DFT results

Q: What does PBEsol+D3(BJ) give for As substituting for Ga in spinel ZnGa2O4 (Fd-3m) (1 in 8) (remark: doubtful)?
A: The computed largest eigenvalue gap in the neighborhood of the Fermi level is 1.028 eV.

Task: estimate the r2SCAN result for a Si_{As} center (site 4 of 5) in GaAl6P2As5 (Imm2, orthorhombic) (substituted fraction x = 1/10).
Answer: computed largest eigenvalue gap in the neighborhood of the Fermi level 1.460 eV and computed energy separation between the highest filled and lowest empty states 0.000 eV

Q: What does PBEsol give for Si substituting for Ga in GaAl5P4As2 (P3m1) (1 in 4)?
A: The computed largest eigenvalue gap in the neighborhood of the Fermi level is 1.125 eV and the computed energy separation between the highest filled and lowest empty states is 0.000 eV.

Q: What does WC give for a Cd_{Zn} center in Cu2ZnSnO4 (C2/m, monoclinic) (substituted fraction x = 1/4)?
A: The computed largest eigenvalue gap in the neighborhood of the Fermi level is 0.351 eV and the computed energy separation between the highest filled and lowest empty states is 0.351 eV.

Q: What does DD-r2SCANH give for ScIn2Al3N6 (Cm, monoclinic)?
A: The computed largest eigenvalue gap in the neighborhood of the Fermi level is 3.322 eV and the computed energy separation between the highest filled and lowest empty states is 3.322 eV.

Q: What does HSE06 give for a neutral V_{Zn} center (site 2 of 6) in Zn6S4SeTe (Cm, monoclinic) (calculated in a cell of 36 atoms)?
A: The computed largest eigenvalue gap in the neighborhood of the Fermi level is 1.295 eV and the computed energy separation between the highest filled and lowest empty states is 1.295 eV.

Q: What does LDA give for a neutral V_{O} center (6-fold site) in KH3O2 (P2_1/c, monoclinic) (calculated in a cell of 24 atoms)?
A: The computed largest eigenvalue gap in the neighborhood of the Fermi level is 4.304 eV and the computed energy separation between the highest filled and lowest empty states is 4.304 eV.

When TiS2 (P-3m1) is measured, the band gap is 0.3 eV (give or take 0.1, an indirect gap, at an unstated temperature, by angle-resolved photoemission, on a nearly stoichiometric sample).
Task: estimate the GFN1-xTB (tight binding) result for cubic TiS2.
Answer: computed largest eigenvalue gap in the neighborhood of the Fermi level 0.273 eV and computed energy separation between the highest filled and lowest empty states 0.273 eV

Task: estimate the HSE06 result for a neutral Te vacancy (site 3 of 4) in InGa4Te7 (Pmn21) (24-atom cell) (remark: doubtful: a hybrid seldom loses a moment, so this one has probably kept a false state from its start).
Answer: computed largest eigenvalue gap in the neighborhood of the Fermi level 0.578 eV, computed energy separation between the highest filled and lowest empty states 0.532 eV, total spin moment per cell 0.000 Bohr magnetons and largest single-site spin moment (m_max) 0.246 Bohr magnetons

Task: estimate the DD-r2SCANH result for a Te_{S} center (next to 2 Hf) in Sr2HfS4 (Pbam, orthorhombic) (substituted fraction x = 1/16).
Answer: computed largest eigenvalue gap in the neighborhood of the Fermi level 2.778 eV and computed energy separation between the highest filled and lowest empty states 2.778 eV

Measurements on In0.4Ga0.6N (alloy, P63mc) find a band gap of 2.05 eV (film, optical transmission).
Q: What does r2SCAN+rVV10 give for an O_{N} center (site 2 of 3) in ordered In0.4Ga0.6N (I-4m2, tetragonal) (substituted fraction x = 1/25)?
A: The computed largest eigenvalue gap in the neighborhood of the Fermi level is 0.717 eV and the computed energy separation between the highest filled and lowest empty states is 0.000 eV.

Q: What does HSE06 give for an Al_{Zn} center in CsAuZnSe2 (Cmme, orthorhombic) (doped with 12.5% aluminum)?
A: The computed largest eigenvalue gap in the neighborhood of the Fermi level is 2.651 eV and the computed energy separation between the highest filled and lowest empty states is 0.000 eV.

Task: estimate the B1WC result for an O_{F} center in K3H2F (I4/mmm, tetragonal) (substituted fraction x = 1/9).
Answer: computed largest eigenvalue gap in the neighborhood of the Fermi level 3.494 eV, computed energy separation between the highest filled and lowest empty states 1.562 eV, total spin moment per cell 1 Bohr magnetons and largest single-site spin moment (m_max) 0.723 Bohr magnetons

Q: What does LAK give for YSc4GaN6 (P2/m, monoclinic)?
A: The computed largest eigenvalue gap in the neighborhood of the Fermi level is 0.940 eV and the computed energy separation between the highest filled and lowest empty states is 0.940 eV.

Q: What does B3LYP give for BaBe2ZnB2O6F2 (P-3, trigonal)?
A: The computed largest eigenvalue gap in the neighborhood of the Fermi level is 7.460 eV and the computed energy separation between the highest filled and lowest empty states is 7.460 eV.

Task: estimate the LDA result for Se substituting for O (next to 2 Si) in K2NiF4-type Ca2SiO4 (I4/mmm) (5% Se).
Answer: computed largest eigenvalue gap in the neighborhood of the Fermi level 3.740 eV and computed energy separation between the highest filled and lowest empty states 3.740 eV

Task: estimate the DD-r2SCANH result for a Sb_{P} center (next to 4 N) in P4N6O (Pnnm, orthorhombic) (substituted fraction x = 1/16).
Answer: computed largest eigenvalue gap in the neighborhood of the Fermi level 5.731 eV and computed energy separation between the highest filled and lowest empty states 5.731 eV

Q: What does HISS give for Ga substituting for Al in In4AlAs4Sb (I-4m2) (1 in 5)?
A: The computed largest eigenvalue gap in the neighborhood of the Fermi level is 0.749 eV and the computed energy separation between the highest filled and lowest empty states is 0.749 eV.

Q: What does r2SCANh give for Ag4HgGe2S7 (Cc, monoclinic)?
A: The computed largest eigenvalue gap in the neighborhood of the Fermi level is 1.561 eV and the computed energy separation between the highest filled and lowest empty states is 1.561 eV.

Task: estimate the HSE06 result for a neutral Nb_{Sc} center in Sc2AlNbO7 (Cm, monoclinic) (calculated in a cell of 33 atoms).
Answer: computed largest eigenvalue gap in the neighborhood of the Fermi level 3.805 eV, computed energy separation between the highest filled and lowest empty states 1.668 eV, total spin moment per cell 2 Bohr magnetons and largest single-site spin moment (m_max) 1.084 Bohr magnetons

Q: What does LDA give for Mg6Cd15SbTe20 (Cm, monoclinic) (remark: doubtful)?
A: The computed largest eigenvalue gap in the neighborhood of the Fermi level is 0.519 eV.

Q: What does mBEEF give for vanadium at the Si position in SiN2 (Pa-3, cubic) (substituted fraction x = 1/16)?
A: The computed largest eigenvalue gap in the neighborhood of the Fermi level is 2.119 eV.

Q: What does HSE06 give for a Si_{P} center (site 4 of 7) in In3Ga4P7 (R3m, rhombohedral) (doped with 4.76% silicon)?
A: The computed largest eigenvalue gap in the neighborhood of the Fermi level is 1.450 eV and the computed energy separation between the highest filled and lowest empty states is 0.000 eV.

Task: estimate the r2SCAN result for a Co_{Au} center in Ba2AuInO4 (P4/mmm, tetragonal) (substituted fraction x = 1/4).
Answer: computed largest eigenvalue gap in the neighborhood of the Fermi level 0.985 eV and computed energy separation between the highest filled and lowest empty states 0.743 eV

Task: estimate the HSE06+SOC result for Al6PAsSb4 (P1, triclinic).
Answer: computed largest eigenvalue gap in the neighborhood of the Fermi level 1.369 eV and computed energy separation between the highest filled and lowest empty states 1.369 eV

Q: What does evGW@r2SCAN give for a P_{O} center (site 4 of 8) in ordered Hf0.75Ti0.25O2 (Pm, monoclinic) (substituted fraction x = 1/32) (remark: doubtful)?
A: The computed largest eigenvalue gap in the neighborhood of the Fermi level is 1.615 eV.

Q: What does PBEsol give for Bi substituting for Ca in LiCaAlN2 (P21/c) (1 in 8)?
A: The computed largest eigenvalue gap in the neighborhood of the Fermi level is 1.666 eV and the computed energy separation between the highest filled and lowest empty states is 0.154 eV.

Q: What does HISS give for a Hg_{Cd} center (site 5 of 5) in Cd5Zn2S7 (P1, triclinic) (substituted fraction x = 1/10)?
A: The computed largest eigenvalue gap in the neighborhood of the Fermi level is 2.637 eV and the computed energy separation between the highest filled and lowest empty states is 2.637 eV.

Q: What does HSE06 give for a Zn_{Mn} center in Ac2MnNiO6 (C2/m, monoclinic) (substituted fraction x = 1/4) (remark: doubtful)?
A: The computed largest eigenvalue gap in the neighborhood of the Fermi level is 0.680 eV.

Task: estimate the DD-r2SCANH result for a neutral V_{Te} center (next to 4 Zn) in MgZn2Se2Te (P3m1, trigonal) (calculated in a cell of 48 atoms).
Answer: computed largest eigenvalue gap in the neighborhood of the Fermi level 1.709 eV and computed energy separation between the highest filled and lowest empty states 1.709 eV

Q: What does HSE06+D3 give for a neutral S_{i} center in ordered InSe0.5S0.5 (P3m1, trigonal) (calculated in a cell of 36 atoms)?
A: The computed largest eigenvalue gap in the neighborhood of the Fermi level is 1.457 eV and the computed energy separation between the highest filled and lowest empty states is 1.457 eV.

Q: What does HSE06 give for As substituting for Te (next to 4 Pb and 2 Sn) in Pb3SnTe4 (Cmmm) (1 in 16)?
A: The computed largest eigenvalue gap in the neighborhood of the Fermi level is 0.576 eV and the computed energy separation between the highest filled and lowest empty states is 0.000 eV.